| compound | symmetry | observed | functional | result |
|---|---|---|---|---|
| Tl$_{3}$CoCl$_{6}$ | No. 14 | - | r²SCAN+U | net spin moment 0.21 μB/atom |
| Zr$_{4}$C$_{3}$O | No. 221 | - | DFT (r2SCAN) | volume per atom 12.8 Å^3/atom |
| KNiFeF6 | F-43m | - | r²SCAN+U | volumetric mass density 3.63 g/cm³; formation energy with respect to competing phases 14 meV per atom |
| TiMnFe$_{2}$Sb$_{2}$ | No. 25 | - | DFT-PBE | net spin moment 0.00 μB/atom |
| Re$_{5}$Os$_{2}$B$_{4}$ | No. 160 | - | DFT (r2SCAN) | volumetric mass density 17.64 g/cm³; formation energy with respect to competing phases 65 meV per atom; cohesive energy (E$_{coh}$) 7.39 eV per atom; density of states at the Fermi energy 0.41 per eV per atom |
| Na$_{2}$MgC$_{4}$ | No. 119 | - | DFT (r2SCAN) | formation energy from the elements 0.27 eV per atom |
| KCo$_{2}$F$_{6}$ | No. 8 | - | r²SCAN+U | volume per atom 13.9 Å^3/atom |
| berlinite (aluminum phosphate) | - | volume 12.89 Å³/atom (diffraction) | DFT (r2SCAN) | volume per atom 12.9 Å^3/atom |